crystal  symmetry  system  theory  remark  result  experiment
Cu2Hf2O5  P1  -  r²SCAN  -  theoretical smallest direct gap 0.75 eV  -
ScCoPdIn  P4/nmm  double counting: fixed, bands: pbesol, kelvin: 300  PBEsol+DMFT at 300 K with a fixed double counting  -  magnetic-ion share of the DMFT DOS at the gap edge where that share is smaller (0 if gapless or if a wide band sets the gap) 0.00 %  -
orthorhombic-I ZrO2  Pbca  (111) surface  r²SCAN  -  specific surface energy 1.49 J/m^2  ZrO2 (phase not stated): mean surface energy = 0.6 J/m²
beryllium silicate (Be2SiO4)  Pc  -  r²SCAN  -  V/N 8.7 Å3/atom  Be2SiO4 (R-3): volume = 8.75 Å³/atom (298 K, diffraction)
monoclinic GeO2  P21/c  (011) surface  r²SCAN  -  ionization potential 7.95 eV  -
Sc3Si8TiW6  P21  -  GGA-PBEsol  -  calculated density 9.24 g/cm^3; E_hull (compound itself excluded from the hull) 16 meV/atom; density of states at the Fermi level 0.38 per eV per atom  -
yttrium dititanate (Y2Ti2O7)  C2/m  -  AFQMC on cohesion (with the RPA's size correction)  -  cohesive energy from auxiliary-field quantum Monte Carlo 6.95 eV per atom; correlation share of E_coh 34 %  -
ZrN2O5  P-1  -  HSE06+D3  -  enthalpy of formation -1.39 eV per atom  -
InLiTe4Zn2(1 0 2) surface  I-4  -  r²SCAN  -  specific surface energy 0.33 J/m^2  -
CMn4Pt2Zn2(1 1 2) surface  P4/mmm  -  r²SCAN  -  specific surface energy 1.65 J/m^2  -
alpha-PbO2-type zinc fluoride(0 2 1) surface  -  -  r2SCAN+rVV10  -  specific surface energy 0.81 J/m^2  -
FeMnSe3Sn  R3m  -  r2SCAN+rVV10  the magnetic order is undecided  largest local moment 4.17 μB; μ0M 0.00 T  -
NbAl12  Im-3  -  r²SCAN  -  V/N 17.1 Å3/atom  -
Cu2HfRuS5  Pnma  -  r2SCAN+rVV10  -  V/N 17.6 Å3/atom  -
Cl2CrHO  C2/c  -  r2SCAN+U  -  V/N 17.0 Å3/atom  -
iron(II) telluride (FeTe)  C2/m  -  r2SCAN+rVV10  -  calculated density 6.82 g/cm^3; cohesive energy Ec 3.78 eV per atom; density of states at the Fermi level 0.634 per eV per atom  FeTe (P4/nmm): cohesive energy = 650 kJ/mol (heats of formation); FeTe (tetragonal, P4/nmm): density = 6.8 g/cm³ (298 K)
Ba2NO3Re  I4mm  -  r²SCAN  -  net magnetization 0.00 μB per atom  -
Ni2MnGeO6  R-3  -  r2SCAN+U  -  largest local moment 2.57 μB; μ0M 0.12 T; FM stabilisation energy against the most favourable competing order -42 meV per magnetic atom  -
Mn2FeOsO6  R3  -  r2SCAN+U  -  largest local moment 4.02 μB; μ0M 0.21 T; FM stabilisation energy against the most favourable competing order -242.4 meV per magnetic atom  -
YRhHgZn3  R3m  -  r²SCAN  -  V/N 16.9 Å3/atom  -
Ag2CrSi  I4/mmm  -  r²SCAN  -  calculated density 7.69 g/cm^3; E_hull (compound itself excluded from the hull) 200 meV/atom; cohesive energy Ec 3.39 eV per atom; density of states at the Fermi level 0.39 per eV per atom  -
MoCoPt2  P-1  -  r²SCAN  -  V/N 14.1 Å3/atom  -
Fe6PdCuAl8  P4/mmm  -  r²SCAN  -  K0 127 GPa  -
BC7Li  Pnma  -  r²SCAN  -  enthalpy of formation -0.07 eV per atom  -